Computed values

TaRuN2 in P6_3/mmc, no. 194 (on the lattice of MoRuN2) was studied in PBEsol, where its DOS near EF (about ±0.2 eV) equals 0.715 states/eV per atom.
Within PBE, Ga4NSb3 in Amm2, no. 38 is found to have a DOS near EF (about ±0.2 eV) of 0.306 states/eV per atom.
Within PBE, Sb2TiAlO6 in Pmm2, no. 25 (at 2.5 GPa) is found to have a DOS near EF (about ±0.2 eV) of 0.247 states/eV per atom, a degree of spin polarisation around EF of 46.22 % and a maximum site-projected spin moment of 0.441 μ_B.
Within PBEsol, Pt2Mo-type VNi2 is found to have a DOS near EF (about ±0.2 eV) of 0.842 states/eV per atom and a ⟨vF⟩ of 3.528 10⁵ m/s.
Within PBE, NiAgIn3 in P3m1 is found to have a DOS near EF (about ±0.2 eV) of 0.285 states/eV per atom.
GeTeSe4 in Cmmm, no. 65 (at 6 GPa) was studied in PBE (remark: doubtful: the cells may differ in a second way, such as a distortion that only some of them made, so their differences needn't come from the stated change), where its DOS near EF (about ±0.2 eV) equals 0.418 states/eV per atom.
TiSeTe in P-3m1, no. 164 (-2% biaxial strain in the (0001) plane) was studied in LDA, where its DOS near EF (about ±0.2 eV) equals 0.656 states/eV per atom, its strain energy equals 7.056 meV/atom and its avg. in-plane stress (+ = tension) equals -2.245 GPa.
Mn3SnC in Pm-3m, no. 221 (+1% biaxial strain in the (001) plane) was studied in LAK, where its DOS near EF (about ±0.2 eV) equals 0.527 states/eV per atom, its degree of spin polarisation around EF equals -55.02 % and its maximum site-projected spin moment equals 3.114 μ_B. Experimentally, unstrained Mn3SnC (cubic antiperovskite, Pm-3m) has an ordered moment of 2.4 μB (powder, for Mn, neutron diffraction).
Within LDA, In in I41/amd is found to have a DOS near EF (about ±0.2 eV) of 0.514 states/eV per atom and a ⟨vF⟩ of 13.41 10⁵ m/s.
ordered NiSi0.25Ge0.75 in Pm, no. 6 was studied in r²SCAN, where its DOS near EF (about ±0.2 eV) equals 0.265 states/eV per atom.
Within LDA, face-centered cubic Ir is found to have a DOS near EF (about ±0.2 eV) of 0.889 states/eV per atom and a ⟨vF⟩ of 8.119 10⁵ m/s.
As in Cmce was studied in LDA, where its DOS near EF (about ±0.2 eV) equals 0.104 states/eV per atom.
Within r²SCAN, NbNiGe2Si2 in F222, no. 22 is found to have a DOS near EF (about ±0.2 eV) of 0.604 states/eV per atom.
Within PBE+D3(BJ), CuSe in P4/nmm is found to have a DOS near EF (about ±0.2 eV) of 0.680 states/eV per atom and a ⟨vF⟩ of 4.742 10⁵ m/s.
Within r²SCAN, LaNiAl3 in I4mm, no. 107 is found to have a DOS near EF (about ±0.2 eV) of 0.511 states/eV per atom.
Within r²SCAN, ThCr2Si2-type KNi2Se2 in I4/mmm (at 3 GPa) is found to have a DOS near EF (about ±0.2 eV) of 1.013 states/eV per atom.
Co2PtNiSi4 in Pm, no. 6 (-1.5% biaxial strain in the (001) plane) was studied in WC, where its DOS near EF (about ±0.2 eV) equals 0.258 states/eV per atom.
Within PBE, Mg2Mn2N in P4/mmm, no. 123 (remark: not the ground state) is found to have a DOS near EF (about ±0.2 eV) of 0.605 states/eV per atom, a degree of spin polarisation around EF of -19.80 % and a maximum site-projected spin moment of 3.603 μ_B.
Pt2MnGa in Fm-3m, no. 225 was studied in r²SCAN, where its DOS near EF (about ±0.2 eV) equals 0.448 states/eV per atom, its ⟨vF⟩ equals 7.515 10⁵ m/s, its degree of spin polarisation around EF equals -16.78 % and its maximum site-projected spin moment equals 4.021 μ_B.
Ba in Im-3m, no. 229 was studied in optB88-vdW, where its DOS near EF (about ±0.2 eV) equals 1.245 states/eV per atom, its ⟨vF⟩ equals 3.988 10⁵ m/s, its isotropic shear modulus μ (Hill approximation) equals 6.11 GPa, its aggregate Young's modulus Y (VRH) equals 15.03 GPa, its single-crystal elastic constant C11 equals 12.70 GPa and its single-crystal elastic constant C12 equals 7.56 GPa. Experimentally, Ba (Im-3m) has a shear modulus of 4.86 GPa, a Young's modulus of 12.4 GPa (BCC, 298 K), a C11 of 12.6 GPa (single crystal) and a C12 of 8 GPa (single crystal).
FePt2Pd in P4/mmm, no. 123 was studied in revTPSS, where its DOS near EF (about ±0.2 eV) equals 0.942 states/eV per atom, its ⟨vF⟩ equals 3.396 10⁵ m/s, its degree of spin polarisation around EF equals -33.05 % and its maximum site-projected spin moment equals 3.278 μ_B.
Within PBE, CaAgGe in P-62m, no. 189 (+1.5% biaxial strain in the (0001) plane, other dimensions held) is found to have a DOS near EF (about ±0.2 eV) of 0.604 states/eV per atom, a strain energy of 3.779 meV/atom and an avg. in-plane stress (+ = tension) of 1.778 GPa.
CoAg2Al in P3m1, no. 156 (at 10 GPa) was studied in PBE, where its DOS near EF (about ±0.2 eV) equals 0.596 states/eV per atom, its ⟨vF⟩ equals 4.160 10⁵ m/s, its degree of spin polarisation around EF equals -20.12 % and its maximum site-projected spin moment equals 0.830 μ_B.
Within PBE, BaFe2SnO6 in P4/mmm, no. 123 (remark: doubtful) is found to have a DOS near EF (about ±0.2 eV) of 0.378 states/eV per atom.
Within PBE, Tl2MnCoBr6 in P-3m1, no. 164 is found to have a DOS near EF (about ±0.2 eV) of 0.713 states/eV per atom, a degree of spin polarisation around EF of -61.80 % and a maximum site-projected spin moment of 4.323 μ_B.
TaMo3 in P4/mmm, no. 123 (on the lattice of WMo3) was studied in r²SCAN, where its DOS near EF (about ±0.2 eV) equals 0.441 states/eV per atom.
LaAu2In in Fm-3m, no. 225 (on the lattice of TbAu2In) was studied in LDA, where its DOS near EF (about ±0.2 eV) equals 0.431 states/eV per atom and its ⟨vF⟩ equals 7.599 10⁵ m/s.
A sheet of Hf2S2SeTe (-1.2% biaxial strain in its plane) was studied in PBEsol (remark: doubtful), where its DOS near EF (about ±0.2 eV) equals 0.150 states/eV per atom.
Within r²SCAN, Ca3Hf3Cd2C2 in P-4m2, no. 115 (-3% biaxial strain in the (001) plane) (remark: doubtful: the average over energy may be far from the value at the Fermi level itself, and can even change the other way) is found to have a DOS near EF (about ±0.2 eV) of 0.674 states/eV per atom.
Within r²SCAN, RuRhGa2 in P4/mmm, no. 123 is found to have a DOS near EF (about ±0.2 eV) of 0.290 states/eV per atom and a ⟨vF⟩ of 7.343 10⁵ m/s.
Pt2Mo-type MoNi2 in Immm (+1% biaxial strain in the (001) plane) was studied in PBEsol, where its DOS near EF (about ±0.2 eV) equals 0.716 states/eV per atom, its ⟨vF⟩ equals 3.897 10⁵ m/s, its strain energy equals 3.330 meV/atom and its avg. in-plane stress (+ = tension) equals 4.637 GPa.
Within LDA, SbVSe4 in P-6m2, no. 187 (-2% biaxial strain in the (0001) plane) is found to have a DOS near EF (about ±0.2 eV) of 0.493 states/eV per atom, a degree of spin polarisation around EF of -24.85 % and a maximum site-projected spin moment of 1.042 μ_B.